Crystal & Symmetry & experimental value & Method & Remark & net magnetic moment μ [μ_B/atom] \\
\hline
Hf5Ge2Si2 & Pnma, No. 62 & - & DFT-r2SCAN & - & 0.0 \\
FeSn2(CN)6 & P-3, No. 147 & - & r²SCAN+rVV10 & - & 0.0 \\
SrV3O7 & Pmmn & - & r²SCAN+U & - & 0.0 \\
LiMn(CO3)2 & P-1, No. 2 & - & r²SCAN+U & - & 0.0 \\
diindium pentatelluride(II) & C2/c, No. 15 & - & r²SCAN+rVV10 & - & 0.0 \\
Cu2ZnSiTe3S & Cm, No. 8 & - & DFT-r2SCAN & - & 0.0 \\
AgCu4Hg8Ga3S16 & I-4 & - & DFT-r2SCAN & - & 0.0 \\
Zr2FeGa8 & P4/mmm, No. 123 & - & DFT-r2SCAN & - & 0.0 \\
Hf8N7H & Fm-3m, No. 225 & - & DFT-r2SCAN & - & 0.0 \\
HgMn15O4F24 & Cm, No. 8 & - & r²SCAN+U & - & 0.0 \\
Li4Mn3Ti2O10 & P-1, No. 2 & - & r²SCAN+U & - & 0.0 \\
Ca7MgNb16O32 & Cm, No. 8 & - & r²SCANh & - & 0.0 \\
La6CoSn2 & Fm-3m, No. 225 & - & DFT-r2SCAN & - & 0.0 \\
GdF3 & Fm-3m & GdF3 (Pnma): saturation moment per atom = 1.75 μB (powder, 2 K, VSM magnetometry) & DFT-r2SCAN & the magnetic order is undecided & 1.8 \\
Ti5Hg3 & Cmmm, No. 65 & - & DFT-r2SCAN & - & 0.8 \\
Lu2MgSe4 & Pnma & - & DFT-r2SCAN & - & 0.0 \\
MnPt5Sb & P4/mmm, No. 123 & - & DFT-r2SCAN & - & 0.7 \\
InWO4 & Cmmm, No. 65 & - & r²SCAN+U & the magnetic order is undecided & 0.2 \\
Ti4NH3 & R-3m, No. 166 & - & DFT-r2SCAN & - & 0.0 \\
Hf3CoAl2C & Fd-3m, No. 227 & - & DFT-r2SCAN & - & 0.0 \\
Zr2TcIn & P4/mmm, No. 123 & - & DFT-r2SCAN & - & 0.0 \\
CuScS2 & P3m1, No. 156 & - & DFT-PBEsol & - & 0.0 \\
Cu2GeO3 & Cc, No. 9 & - & DFT-HSE06 & - & 0.0 \\
CaZn2Te3 & Cc, No. 9 & - & r²SCAN+rVV10 & - & 0.0 \\